First-principles data

Ga3Cu3Se4Te2 (Cm) was studied in r2SCAN+D3(BJ), where its calculated energy gap equals 0.00 eV.

C2H8N2 (P21/c) (at 4 GPa) was studied in rVV10, where its average volume per atom equals 5.9 Å³/atom. As measured, C2H8N2 (P21/c) at ambient pressure has a volume of 7.22 Å³/atom (296 K, diffraction).

MnScGe (P-62m) was studied in DFT-HSE06, where its calculated energy gap equals 0.00 eV.

copper niobium sulfide (Cu3NbS4) (P-43m) (on the lattice of Cu3VS4) was studied in revTPSS, where its effective mass of electrons equals 1.23 m_e.

Within MS1, Ru3Ir3Nb2 (P-3m1) is found to have a DOS near E_F (about ±0.4 eV) of 0.925 states/eV per atom.

Pb2HfSnO6 (P4/mmm) was studied in DFT-r2SCAN, where its median optical transition energy equals 6.700 eV.

Within DFT-r2SCAN, CrVB2 (Cm) is found to have a DOS near E_F (about ±0.4 eV) of 0.515 states/eV per atom and an energy relative to the C2/m ordering of -2.758 meV atom⁻¹.

Within OFR2, SnAsSe2 (P21/m) (on the lattice of SnSbSe2) is found to have a DOS near E_F (about ±0.2 eV) of 0.240 states/eV per atom.

RaLi2GeSe4 (I-42m) was studied in DFT-PBEsol, where its C33 equals 45.57 GPa, its C44 equals 15.82 GPa, its ν_VRH equals 0.295, its longitudinal acoustic velocity (polycrystalline average) equals 3.419 km s⁻¹, its isotropic aggregate V_S equals 1.845 km s⁻¹ and its Debye characteristic temperature from elastic data equals 207.0 K.

GaZnCu2Te4 (Ama2) was studied in WC (remark: doubtful: it includes the strain energy of another functional's geometry), where its energy relative to the I-42m ordering equals 6.494 meV atom⁻¹.

Au2B (Pnnm) (at 4 GPa) was studied in SCAN, where its DOS near E_F (about ±0.4 eV) equals 0.296 states/eV per atom.

calcium orthotellurate (Ca3TeO6) (R-3) was studied in DFT-PBEsol, where its average volume per atom equals 13.2 Å³/atom.

spinel nickel germanate (at 2.5 GPa) was studied in DFT-PBEsol, where its largest atomic spin magnetic moment equals 1.537 Bohr magnetons and its median optical transition energy equals 4.360 eV. Measurements on Ni2GeO4 (cubic, Fd-3m) at ambient pressure find an ordered moment of 2.2 μB (for Ni, 4.2 K).

Within DFT-r2SCAN, Cr2BaO5 (Pmmn) (+4.5% uniaxial strain along [001]) (remark: doubtful: the result may have an error that comes from the set-up or the analysis) is found to have a largest atomic spin magnetic moment of 1.602 Bohr magnetons.

sodium hydrogen selenide (NaHSe) (Cc) was studied in DFT-HSE06, where its calculated energy gap equals 3.63 eV.

Within PBEsol+D3(BJ), sulfur dioxide (SO2) (Aea2) (at 2 GPa) is found to have a calculated direct band gap of 3.341 eV.

CaGeSeO6 (P312) was studied in DFT-r2SCAN, where its formation energy per atom equals -1.78 eV/atom.

Rb2Se5 (C2/m) (on the lattice of K2Se5) was studied in DFT-PBEsol, where its effective mass of electrons equals 0.27 m_e.

Within MEAM (force field), Pd2Ti (I4/mmm) (at 15 GPa) is found to have an average volume per atom of 14.0 Å³/atom.

Within DFT-r2SCAN, BiScSb2S3Te3 (Pm) is found to have a median optical transition energy of 2.746 eV.

A two-dimensional crystal of TiWSeS3 was studied in DFT-HSE06, where its DOS near E_F (about ±0.2 eV) equals 0.249 states/eV per atom.

Within DFT-r2SCAN, ZrK2Cl4Br2 (I4/m) is found to have a C33 of 24.45 GPa, a C44 of 6.82 GPa, a ν_VRH of 0.286, a longitudinal acoustic velocity (polycrystalline average) of 2.712 km s⁻¹, an isotropic aggregate V_S of 1.486 km s⁻¹ and a Debye characteristic temperature from elastic data of 158.6 K.

Within DFT-PBEsol, Hg2Pb3MgTe6 (C2) is found to have an effective mass of electrons of 0.58 m_e.

PtRbCsC2 (P3m1) was studied in DFT-HSE06, where its calculated direct band gap equals 1.936 eV.

Within DFT (LDA), MgPbSe2 (Pmmn) (+1.5% shear strain between [010] and [100]) is found to have a calculated direct band gap of 1.233 eV.

Within r2SCAN+D3(BJ), aluminum selenide (Al2Se3) (I41md) is found to have a calculated direct band gap of 3.045 eV. In the lab, Al2Se3 (defect wurtzite, P63mc) shows a band gap of 3.1 eV (300 K).

Fe7Co (I4/mmm) was studied in EAM (force field), where its average volume per atom equals 11.6 Å³/atom.

ordered NiWSi1.5Ge0.5 (P4mm) (+1.5% shear strain between [100] and [001]) was studied in optB88-vdW, where its DOS near E_F (about ±0.2 eV) equals 0.753 states/eV per atom.

ordered Hf0.75Zr0.25O2 (Amm2) (+3% biaxial strain in the (001) plane, other dimensions held) was studied in evGW0@r2SCAN, where its calculated energy gap equals 5.85 eV.

Within DD-r2SCANH, C6H12As2O8 (P-1) is found to have a calculated energy gap of 5.15 eV.

GaRu2W (P4/mmm) was studied in DFT-PBEsol, where its formation energy per atom equals -0.20 eV/atom.

Bi2Zn2Ba (P-3m1) was studied in vdW-DF-C09 (remark: doubtful: the cell is unstable against strain in DFT), where its C11 equals 74.32 GPa, its C12 equals 25.99 GPa, its C13 equals 30.72 GPa, its C33 equals 61.43 GPa and its C44 equals -7.88 GPa.